DFT results

IrSiP3 (Pc)
functional: DD-r2SCANH with spin-orbit coupling
excess of the smallest direct bandgap over the fundamental bandgap at the DD-r2SCANH level: 0.13 eV

W₇Fe₈RuSi₈ (F4̄3m, cubic)
functional: DFT-r2SCAN
magnetic moment per atom: 0.00 Bohr magnetons per atom

CsHf₅Nb₃Zn₂Bi₄ (Pmm2, orthorhombic)
functional: r2SCAN+rVV10
V/N: 26.0 Å³/atom

hexagonal gallium(II) sulfide
functional: r2SCAN+rVV10
V/N: 21.5 Å³/atom
experimental value: volume 21.57 Å³/atom (diffraction)

Nd₂MoTe₄O₁₄ (P1̄, triclinic)
functional: DFT-r2SCAN
incompressibility: 42 GPa

Rb₃As₂Cl₉ (P6₃/mmc, hexagonal)
functional: DFT-r2SCAN
D_calc: 2.98 g cm⁻³
ΔE vs. competing phases: -20 meV atom⁻¹
cohesive energy: 2.88 eV per atom

CoAlO3 (R3c), no spin
functional: DFT-r2SCAN
V/N: 8.5 Å³/atom

Pr2Ti3O8Cl2 (Pbcn)
functional: DFT-r2SCAN
incompressibility: 91 GPa

Ba4Sb2O (P4/nmm)
functional: an optimally tuned hybrid with spin-orbit coupling
theoretical energy gap: 1.20 eV

NaLi₅MgTe₄ (C2/c, monoclinic), (221) surface plane, against: InP
functional: r2SCAN+rVV10
IE (semilocal DFT): 4.82 eV
depth of the conduction band minimum below the vacuum level in semilocal DFT: 1.83 eV

Sc₁₂Co₆Sb (Im3̄, cubic)
functional: DFT-r2SCAN
incompressibility: 78 GPa

PtGe₂Si₃As₂ (P1̄, triclinic)
functional: r2SCAN+rVV10
V/N: 19.1 Å³/atom

LuYSc₂O₆ (R3̄, rhombohedral)
functional: DFT-r2SCAN
V/N: 12.8 Å³/atom

Li2Mg8InGaO12 (C2/m), interstitial H
functional: the study of a defect in DD-RSH-CAM (in r2SCAN+rVV10's lattice)
depth of the hydrogen interstitial donor level below the conduction band edge, from DD-RSH-CAM: 0.43 eV
DD-RSH-CAM acceptor ionisation energy of the defect, measured from the valence band edge: 6.04 eV
DD-RSH-CAM depth of the defect's deepest level from the nearer band edge: 0.43 eV
DD-RSH-CAM formation energy of H_i⁺ at the VBM referenced to H₂ gas: -3.09 eV

AgI (C2/c), (401) surface
functional: r2SCAN+rVV10
surface energy σ: 0.24 J/m^2

BaLu₂Hf₄S₁₂ (P3̄, trigonal)
functional: r2SCAN+rVV10
incompressibility: 40 GPa

Be₃TeSe₂ (Imm2, orthorhombic)
functional: r2SCAN+rVV10
magnetic moment per atom: 0.00 Bohr magnetons per atom

Rb₂Mg₇Mo₁₂O₃₂ (P3m1, trigonal)
functional: DFT-r2SCAN
equilibrium crystal shape (ECS) elongation: 1
equilibrium crystal shape (ECS) flatness: 4.12
percentage area of the main crystallographic form in the equilibrium habit: 65 %
weighted surface energy γ̄ (Wulff shape): 0.73 J/m^2
formation energy of a 5-nanometer particle: -2.253 eV per atom
sphericity Ψ of the equilibrium particle shape: 0.68

Sc₈Zr₄Ti₈N₁₉ (R3̄m, rhombohedral)
functional: DFT-r2SCAN
E_form: -2.00 eV per atom

Sn2Nb2O7 (C2/m)
functional: DFT-r2SCAN
V/N: 14.3 Å³/atom

La₂AcNi₆B₆C₃ (Immm, orthorhombic), (011) surface plane, ISPIN = 1
functional: DFT-r2SCAN
E_vac − E_F: 2.06 eV

AuSeO₃ (P1̄, triclinic), (010) surface plane
functional: band alignment in G0W0 (on r2SCAN's bands)
IP (G0W0, most stable surface): 7.38 eV
depth of the G0W0 quasiparticle conduction band edge below the vacuum level: 4.60 eV

As₂TeSe₂ (C2/m, monoclinic)
functional: r2SCAN+rVV10
V/N: 26.1 Å³/atom

Zr₂GeN (P6₃/mmc, hexagonal)
functional: DFT-r2SCAN
theoretical energy gap: 0.00 eV

magnesium metagermanate (C2/m, monoclinic)
functional: DFT-PBEsol
D_calc: 4.41 g cm⁻³
ΔE vs. competing phases: 25 meV atom⁻¹
experimental value: MgGeO3 (ilmenite, R-3): density 4.97 g/cm³

Ru₂ZnTe (Fm3̄m, cubic)
functional: DFT-r2SCAN
D_calc: 10.92 g cm⁻³
cohesive energy: 4.01 eV per atom
total DOS at the Fermi energy: 0.185 per eV per atom

Ti₂Fe₄AlSiH (Pmmm, orthorhombic)
functional: DFT-r2SCAN
elastic shear modulus: 155 GPa
Young's modulus E: 377 GPa

half-Heusler MnCoSb
functional: DFT-r2SCAN
E_form: -0.14 eV per atom

Ta₅N₆ (C2/m, monoclinic), (131) surface plane
functional: DFT-r2SCAN
E_vac − E_F: 3.03 eV

LiTh₂N₃ (Immm, orthorhombic)
functional: DFT-PBEsol
E_form: -1.40 eV per atom

GeAs (C2/m)
functional: DFT-r2SCAN
incompressibility: 23 GPa

Mg₁₆Al₁₃ (I4̄3m, cubic), (211) surface plane
functional: DFT-r2SCAN
surface energy σ: 0.83 J/m^2